Calculated properties

MS-PBEl gives Mg3Sc3Pt2 (P-62m) a volume of 21 Å³ per atom.
DFT (r2SCAN) predicts that AlGa₂Y₂Sb₅ (R3m, rhombohedral) has a mean electron mass of 0.08 electron masses.
DFT (r2SCAN) predicts that TaZr₂SiC₄ (P3m1, trigonal) ((11-20) in-plane biaxial strain of +3%, no out-of-plane cell relaxation) has a lowest optical phonon at the zone centre (negative if imaginary) of 61.65 cm⁻¹.
DFT (r2SCAN) gives Cd₂ZnRh₆Ba₃ (C2/m, monoclinic) a mean distance from Zn to its 6 nearest neighbours of 2.593 Å and a mean distance from Cd to its 6 nearest neighbours of 2.684 Å.
DFT (LDA) predicts that SnIn₄O₈ (C2/m, monoclinic) (under uniaxial strain of -2.4% in the [001] direction) has a calculated band gap of 1.0 eV.
v2-sregTM predicts that CrCuSe₂ (R3m, rhombohedral) (under 5 GPa pressure) has a largest spin moment on one atom of 2.938 μB.
DFT (r2SCAN) gives Ni₂AgMo (I-4m2, tetragonal) (using the MoRuNi₂ cell parameters) a density of states within about 0.2 eV of the Fermi level of 0.980 states/eV per atom, a mean Fermi velocity of 2.397 10⁵ m/s, a largest spin moment on one atom of 0.000 μB, a Drude plasma energy (mean over directions) of 3.764 eV, a Drude plasma energy (in the basal plane) of 4.330 eV and a Drude plasma energy (along c) of 2.238 eV.
HISS gives MgAlGaSnAs4 (I-4) (at 4 GPa) (remark: without LO-TO splitting) a top optical phonon of 370 cm⁻¹.
r²SCAN+SOC predicts that AlAuPdZr (Imm2, orthorhombic) (remark: doubtful: it includes the strain energy of another functional's geometry) has an energy of mixing from ZrAu2Al and ZrPd2Al in the Fm-3m structure of -9.074 meV/atom.
DFT (r2SCAN) gives HfAsN (P4/nmm, tetragonal) a density of states within about 0.2 eV of the Fermi level of 0.106 states/eV per atom.
MEAM (force field) gives L12 Ni₃Mn (Pm-3m, cubic) (+1.6% (001) biaxial strain) an energy relative to the unstrained cell of 3.584 meV/atom and a mean in-plane stress, positive in tension of 3.116 GPa.
PET-OMat-S (machine-learned potential) gives Ba₄AsCl₅ (Immm, orthorhombic) an energy of formation of -2.3 eV per atom.
PET-MAD-S 1.6+D3(BJ) (machine-learned potential) gives Al₆PAs₅ (P3m1, trigonal) a shear modulus (Hill average) of 41.36 GPa, a Young's modulus (Hill average) of 104.4 GPa, an elastic constant C11 of 134.8 GPa, an elastic constant C12 of 50.15 GPa, an elastic constant C13 of 33.06 GPa and an elastic constant C33 of 156.3 GPa.
MACE-MPA-0 (machine-learned potential) gives TaHfGe (Fmmm, orthorhombic) a shear modulus (Hill average) of 72.10 GPa, a Young's modulus (Hill average) of 190.1 GPa, a Poisson's ratio (Hill average) of 0.319, a longitudinal speed of sound in a polycrystal of 4.497 km/s, a transverse speed of sound in a polycrystal of 2.321 km/s and an elastic Debye temperature of 295.9 K.
DFT (LDA) gives PdRb₂AsP (P2₁/m, monoclinic) a calculated smallest direct gap of 0.854 eV.
hybrid DFT (HSE06) gives PbReF6 (R-3) a net moment of 0.4 μB per atom.
mBEEF predicts that Sc3Pd2Au (P4/mmm) has a volume of 18 Å³ per atom.
rSCAN predicts that Ga₄N₃As (P3m1, trigonal) has a density of states within about 0.2 eV of the Fermi level of 0.081 states/eV per atom.
hybrid DFT (HSE06) predicts that LiSc2In (Cmcm) has a calculated band gap of 0.0 eV.
HISS gives Cd₄PtCu (P4/mmm, tetragonal) a calculated band gap of 0.0 eV.
WC predicts that Pd3Zn (Pm-3m) (remark: without LO-TO splitting) has a top optical phonon of 228 cm⁻¹.
hybrid DFT (HSE06) gives SiGeO₄ (P2/c, monoclinic) a calculated smallest direct gap of 5.502 eV.
r²SCAN+D3(BJ) gives K₄H₂ClBr (P2/m, monoclinic) (under 4 GPa pressure) a static permittivity of 5.
PET-OMat-S (machine-learned potential) predicts that NiMo₂W (I4/mmm, tetragonal) has an elastic constant C44 of 111.5 GPa, a Poisson's ratio (Hill average) of 0.369, a longitudinal speed of sound in a polycrystal of 5.190 km/s, a transverse speed of sound in a polycrystal of 2.368 km/s and an elastic Debye temperature of 324.2 K.
PET-OMat-S (machine-learned potential) gives hafnon (HfSiO₄) a mean lattice thermal conductivity at 300 K of 17.33 W/(m K), a lattice thermal conductivity across the c axis at 300 K of 16.08 W/(m K), a lattice thermal conductivity along the c axis at 300 K of 19.85 W/(m K) and a mean lattice thermal conductivity at 300 K with a single isotope of each element of 17.45 W/(m K). Experiment gives it a thermal conductivity of 13.3 W/(m K) (polycrystal, 97.6% dense, 303 K, laser flash and hot disk).
evGW@r²SCAN predicts that As₄Se₃Te₃ (Cm, monoclinic) (-2% (100) biaxial strain) has a calculated band gap of 0.8 eV. As measured, unstrained As2Se1.5Te1.5 (alloy, amorphous) has an optical gap of 0.94 eV (optical absorption edge).
MACE-MPA-0 (machine-learned potential) predicts that Nb₂InLuO₈ (Cm, monoclinic) has a lowest optical phonon at the zone centre (negative if imaginary) of 57.10 cm⁻¹.
DFT (r2SCAN) gives GaInB₂N₄ (I-42m, tetragonal) (under uniaxial strain of +1.6% in the [001] direction) a lattice constant a of 4.068 Å, a lattice constant c of 8.976 Å, a density of 5.863 g/cm³, a mean distance to the nearest neighbour of 1.753 Å, a shortest distance from B to its first shell of neighbours of 1.666 Å and a longest distance from B to its first shell of neighbours of 1.666 Å.
PBEsol+D3 predicts that B₂AsSb (P-4m2, tetragonal) (-2.25% strain along [001], no Poisson relaxation) has an energy relative to the unstrained cell of 5.723 meV/atom and a uniaxial stress, positive in tension of -5.269 GPa.
TASK gives TiCs₂Se₃ (Cmcm, orthorhombic) (remark: doubtful) a mean electron mass of 1.06 electron masses.
MS0 gives AlGaPt₂Sr (I-4m2, tetragonal) a density of states within about 0.2 eV of the Fermi level of 0.459 states/eV per atom.
PET-OMat-S (machine-learned potential) gives Nb₄AsP₃ (Cm, monoclinic) a bulk modulus of 178 GPa.